DFT results

2H-TaSe2 (P63/mmc), no spin by r2SCAN+rVV10 → average volume per atom 22.4 Å3/atom; vs measured: TaSe2 (P63/mmc): volume 21.58 Å³/atom (diffraction)
Cu9Au2Ge (P4/mmm) by r2SCAN → ΔEf -0.01 eV atom⁻¹
monoclinic Y2O3 (C2/m) by TASK → TASK-calculated energy separation between the lowest direct gap and the fundamental gap 0.19 eV
Cu2Zr2Si3 (#129), (112) facet by r2SCAN → vacuum work function 4.45 eV
Al3CuEr3Si2 (#189), (20-21) facet by r2SCAN → surface formation energy 1.41 J/m²
NaCaPt2Ge (Cc), (101) surface by r2SCAN → surface formation energy 0.94 J/m²
IrMg2Ge2 (#12), (11-2) facet by r2SCAN → vacuum work function 4.19 eV
Nb4AlC2 (Cmcm), dilute P solute by r2SCAN → E_sol(P_C) -0.67 eV, solution energy of P on the C site at saturation 1.54 eV, relaxation volume of P on the C site 10.7 Å^3
Sr6P3N (R-3) by an optimally tuned hybrid with spin-orbit coupling → calculated band gap 1.82 eV
SnMnI4 (#12) by r2SCAN+rVV10 → maximum on-site magnetic moment 4.55 Bohr magnetons, μ_0M_s 0.00 T, energy of the lowest non-ferromagnetic order relative to the ferromagnetic state -3 meV per magnetic atom
Mo5Cu4O17 (#2) by HSEsol → calculated smallest direct gap 1.87 eV, ρ_calc 5.41 g/cm3, energy relative to competing phases 18 meV/atom
CuNiTi (#129) by r2SCAN → bulk modulus 172 GPa
spinel In2CdS4, (100) facet by r2SCAN → surface formation energy 0.55 J/m²
Ir6Ti2B (#225) by r2SCAN → calculated band gap 0.00 eV
CdHg2Te2Se (#36) by r2SCAN+rVV10 → bulk modulus 46 GPa
Mn2K3O8 (#166), (01-15) facet by r2SCAN → vacuum work function 5.15 eV
ZnK2Te2 (#72) by HSE06+D3 → calculated smallest direct gap 3.07 eV, calculated band gap with SOC 2.60 eV, ρ_calc 4.00 g/cm3, energy relative to competing phases -43 meV/atom; vs measured: band gap 3.0 eV (powder, optical)
Fe4NbTi5 (#123) by r2SCAN → ΔEf -0.16 eV atom⁻¹
Hf6CN2 (P-31m) by r2SCAN → shear modulus G 82 GPa, Young's modulus (Y) 212 GPa
SnAuCu (#194) by r2SCAN → average volume per atom 17.9 Å3/atom
Ti2CP (P63/mmc) by r2SCAN → bulk modulus 194 GPa
HgPb2O2I2 (#12) by r2SCAN+rVV10 → magnetic moment 0.00 μ_B/atom
Sn2SrO3 (#54) by r2SCAN+rVV10 → ΔEf -2.00 eV atom⁻¹
LiCN (Pnma) by r2SCAN → ΔEf -0.33 eV atom⁻¹; vs measured: formation enthalpy -121 kJ/mol
Th6MnHg2 (P-62m) by r2SCAN → ρ_calc 12.13 g/cm3, cohesive energy 4.52 eV atom⁻¹, total density of states (TDOS) at EF 1.09 per eV per atom
SnBeAsP (#9) by r2SCAN+rVV10 → bulk modulus 75 GPa
Bi3Rh2 (#194) by r2SCAN → calculated band gap 0.00 eV
WAs2Te2O10 (#15) by HSE06 → calculated band gap 3.55 eV
Cu5Na2Si4O14 (#2) by HSE06 → calculated smallest direct gap 4.04 eV
TiGeSi (#15), (11-1) facet by r2SCAN (remark: on (11−1), nearest to Ge) → dissociative chemisorption energy of H2O with fragments on neighbouring sites at the r²SCAN level -0.52 eV
Ni2Y5 (#15) by r2SCAN → magnetic moment 0.00 μ_B/atom
K2La2Ti3O10 (I4/mmm) by r2SCAN → ΔEf -3.32 eV atom⁻¹